Calculated properties

According to PBEsol, monoclinic SrMnNiGa2 (C2, No. 5) has a volume of 18.4 Å³ per atom.

At the GFN1-xTB (tight binding) level, monoclinic Ti6C3N2 (C2/m, No. 12) (-2% biaxial strain in the (010) plane) shows an energy relative to the unstrained cell of 9.499 meV/atom and a mean in-plane stress, positive in tension of -8.011 GPa.

According to r²SCAN, cubic TiIr2Al (Fm-3m, No. 225) has a density of states within about 0.2 eV of the Fermi level of 1.196 states/eV per atom and a mean Fermi velocity of 2.128 10⁵ m/s.

According to rVV10, orthorhombic fluorine (Cmce, No. 64) (at 4 GPa) has a volume of 11.1 Å³ per atom.

According to r²SCAN, V2Pt2S6TeSe (P1) has a net magnetic moment of 0.17 μB per atom.

According to HSE06, Mg2Pb3Se3S2 (Imm2) (-1.5% uniaxial strain along [100]) has a longest distance from Pb to its first shell of neighbours of 3.209 Å and a mean transverse strain of 0.424 %.

According to MVS, Mg3SSe2 (P3m1) has a hole mass (harmonic mean over directions) of 0.873 m_e.

According to HSE06, BiVCl6 (R-3) (remark: doubtful: it includes the strain energy of another functional's geometry) has a formation energy of -1.27 eV per atom.

At the PET-MAD-S 1.6 (machine-learned potential) level, monoclinic B6P5As (Cm, No. 8) (remark: without LO-TO splitting) shows a highest zone-center phonon frequency of 795 cm⁻¹.

According to PBEsol, monoclinic Ga3BP2Sb2 (Cm, No. 8) (remark: doubtful: it relaxed to a cell whose proportions differ from the given one's by over 8%) has a density of states within about 0.2 eV of the Fermi level of 0.092 states/eV per atom.

At the HLE17 level, cubic Cs2TlBiCl6 (Fm-3m, No. 225) shows a computed band gap of 2.95 eV.

According to GAM, rhombohedral Sn7S5SeTe (R3m, No. 160) has a mean electron effective mass of 0.21 electron masses.

According to HSE06, Mg2SeS (P-4m2) (-3% uniaxial strain along [100]) has a mean electron effective mass of 0.25 electron masses.

According to r2SCAN+D3(BJ), monoclinic C9H9ClO3 (P2_1, No. 4) (at 2 GPa) (remark: doubtful) has a mean electron effective mass of 4.44 electron masses.

At the r2SCAN0 level, ilmenite zinc metastannate (-3% uniaxial strain along [0001]) shows a computed smallest direct gap of 4.650 eV. In the lab, unstrained ZnSnO3 (R-3) shows a band gap of 3.7 eV (powder, optical absorption).

According to PBEsol, SrRuO3 (P63mc) (at 15 GPa) has a volume of 11.5 Å³ per atom. When SrRuO3 (Pnma) at ambient pressure is measured, the volume is 12.08 Å³/atom (diffraction).